{"formula": "ordered Hf₀.₂₅Zr₀.₇₅O₂", "sg": "Pmm2, no. 25", "case": "neutral missing oxygen atom (site 4 of 6), 24-atom cell", "xc": "DFT-PBE", "largest atomic shift in the host crystal [Å]": 0.097}
{"formula": "delafossite AgInO₂", "sg": "R3̄m, no. 166", "case": "(101̄0) face, 5.8 Å film", "xc": "DFT-PBE", "surface energy γ [J m⁻²]": 1.02}
{"formula": "Ge₄S₂SeTe", "sg": "Pm, no. 6", "case": "two-dimensional structure, 1 layer", "xc": "DFT (LDA)", "remark": "doubtful", "ionisation energy [eV]": 4.23}
{"formula": "chalcopyrite AgInSe₂", "sg": "I4̄2d, no. 122", "case": "(110) face, 4.3 Å film", "xc": "DFT (LDA)", "ionisation energy [eV]": 5.93}
{"formula": "W₅Mo", "sg": "Cmmm, no. 65", "case": "(010) face, 4.5 Å film", "xc": "EAM (force field)", "surface energy γ [J m⁻²]": 2.49}
{"formula": "Ba₃SrF₄Cl₄", "sg": "I4mm, no. 107", "xc": "SevenNet-l3i5 (machine-learned potential)", "shear sound speed (polycrystalline) [km s⁻¹]": 1.934, "θ_D from the mean sound velocity [K]": 225.4}
{"formula": "RuNi", "case": "slab model of the (100) surface, about 8 Å thick ({111} on the underlying cubic axes), with Co for the outermost Ni", "xc": "revPBE", "magnetic moment per atom [Bohr magnetons per atom]": 0.45}
{"formula": "Pt₂SSe₂Te", "sg": "P3m1, no. 156", "xc": "vdW-DF-cx", "computed band gap E_g [eV]": 0.00}
{"formula": "ZrWC2", "case": "(11-20) film, about 9 Å thick (on the ordered crystal's own axes), with V for the outermost W", "xc": "DFT-r2SCAN", "magnetic moment per atom [Bohr magnetons per atom]": 0.09}
{"formula": "Li₂AuGa", "sg": "F4̄3m, no. 216", "xc": "DFT-PBE", "density of states within about 0.4 eV of the Fermi energy [states/eV per atom]": 0.295}
{"formula": "Al₂GaP₃", "sg": "P3m1, no. 156", "case": "neutral aluminum self-interstitial, 24-atom cell, from the pure elements", "xc": "DFT-PBE", "ΔE_f [eV]": 3.52}
{"formula": "brucite MgH2O2", "sg": "P-3m1", "case": "sheet, 3 layers", "xc": "optB86b-vdW", "ionisation energy [eV]": 4.60}
{"formula": "1T-HfSe2", "sg": "P-3m1", "xc": "DFT (LDA)", "enthalpy of formation [eV/atom]": -1.33}
{"formula": "3R-MoS₂", "sg": "R3m, no. 160", "measured": "MoS2 (P63/mmc): formation enthalpy = -276 kJ/mol", "xc": "r²SCAN+D3(BJ)", "enthalpy of formation [eV/atom]": -1.06}
{"formula": "ScIn₂GaN₄", "sg": "P3m1, no. 156", "case": "neutral indium on the gallium site, 32-atom cell", "xc": "DFT-HSE06", "computed width of the largest electronic gap close to E_F [eV]": 1.743, "computed HOMO-LUMO gap [eV]": 1.743}
{"formula": "fluorite-type LaH₂", "case": "(110) face, 5.9 Å film", "xc": "MACE-MPA-0 (machine-learned potential)", "surface energy γ [J m⁻²]": 0.82}
{"formula": "Cd₂Zn₂Se₃Te", "sg": "Cm, no. 8", "case": "(010) face, 8.4 Å film", "xc": "DFT-PBEsol", "EA [eV]": 3.96}
{"formula": "LiFe6Ge4", "sg": "R-3m", "case": "(0001) surface, 19.2 Å film", "xc": "DFT-PBEsol", "average nearest-neighbor distance [Å]": 2.428, "film thickness (nucleus to nucleus) [Å]": 17.85, "minimum nearest-neighbour distance [Å]": 2.408}
{"formula": "ordered In₀.₇₅Ga₀.₂₅Se", "sg": "P3m1, no. 156", "case": "neutral missing selenium atom (site 1 of 4), 32-atom cell, from the pure elements", "xc": "DFT (LDA)", "remark": "doubtful: it includes the strain energy of another functional's geometry", "ΔE_f [eV]": 2.36}
{"formula": "TaS₂", "case": "iron-for-tantalum substitution in a sheet, 1 in 12", "xc": "DFT-PBEsol", "remark": "doubtful", "work function Φ [eV]": 5.27}
{"formula": "BaAgAs", "sg": "P6₃/mmc, no. 194", "case": "neutral missing silver atom, 24-atom cell, from the pure elements", "xc": "DFT-r2SCAN", "ΔE_f [eV]": 0.60}
{"formula": "cubic perovskite MgRbF₃", "xc": "PBE+D3", "cell volume per atom [Å^3/atom]": 14.1}
{"formula": "In3GaS4", "sg": "Cm", "xc": "SevenNet-l3i5+D3(BJ) (machine-learned potential)", "cell volume per atom [Å^3/atom]": 25.4}
{"formula": "CuO", "sg": "P4₂/mmc, no. 131", "case": "(101) face, 10.3 Å film", "measured": "CuO (tenorite, C2/c): work function = 5.3 eV", "xc": "DFT-PBE", "work function Φ [eV]": 5.45}